| formula | space group | case | theory | remark | ΔH_f [eV per atom] | experiment |
|---|---|---|---|---|---|---|
| α-Nb₂C | Pnma | r2SCAN-optimized structure | RPA | - | -0.60 | Nb2C (β, hexagonal): formation enthalpy -195.1 kJ/mol (298 K) |
| full-Heusler Co₂TiGa | - | r2SCAN-optimized structure | RPA | from ferromagnetic hcp Co and hcp Ti | -0.42 | formation enthalpy -217 kJ/mol (give or take 0.027, at 298 K, by direct synthesis calorimetry) |
| hexagonal Laves phase LaOs₂ | - | - | rVV10 | - | -0.08 | - |
| zinc-blende ZnSe | F-43m | - | PBE+D3 | - | -0.66 | formation enthalpy -164.5 kJ/mol (α, 298.15 K, vapour pressure) |
| tolbachite (CuCl₂) | C2/m | - | HSEsol | - | -0.73 | formation enthalpy -220.1 kJ/mol (298 K) |
| tetragonal Heusler Rh₂FeSn | - | - | revPBE | - | -0.29 | - |
| chalcopyrite ZnSiAs₂ | I4̄2d | - | HSEsol | - | -0.28 | formation enthalpy -92.9 kJ/mol |
| half-Heusler LuPtBi | F4̄3m | - | B3LYP | - | -1.20 | - |
| rhombohedral Sb₂Te₃ | R3̄m | - | DFT (PBE) | - | -0.12 | formation enthalpy -56.5 kJ/mol (rhombohedral, 298 K) |
| cubic perovskite KCoF₃ | - | - | vdW-DF2 | - | -2.57 | - |
| TiCoSn | F4̄3m | - | hybrid DFT (HSE06) | - | -0.24 | - |
| Th₃N₄ | R3̄m | - | HSE06+D3 | - | -1.79 | formation enthalpy -309 kcal/mol (298 K) |